[MACE-MPA-0 (machine-learned potential)] monoclinic Cd1 Hg1 Se1 Te1 [Pm, no. 6], uniaxially strained by +1.6% along [001]: volume = 33.9 Å³ per atom
[DFT (PBEsol)] orthorhombic As1 Ca1 P3 Pd2 [Imm2, no. 44]: volume = 19.5 Å³ per atom
[PET-MAD-S 1.6 (machine-learned potential)] tetragonal Al1 Nb1 Rh1 W1 [P4mm, no. 99]: volume = 15.6 Å³ per atom
[DFT (PBEsol)] Ga3InN3As [P3m1]: volume = 14.8 Å³ per atom
[r2SCAN meta-GGA] AuBiO2 [C2/m]: volume = 18.1 Å³ per atom
[r2SCAN meta-GGA] CdCN2 [R-3m]: volume = 13.3 Å³ per atom [experiment: volume = 13.10 Å³/atom (diffraction)]
[MEAM (force field)] orthorhombic Cr2 Mn1 [Cmcm, no. 63], -0.8% (010) biaxial strain: volume = 12.1 Å³ per atom
[r2SCAN meta-GGA] rhombohedral Al1 Mg1 O4 Sc1 [R3m, no. 160]: volume = 10.8 Å³ per atom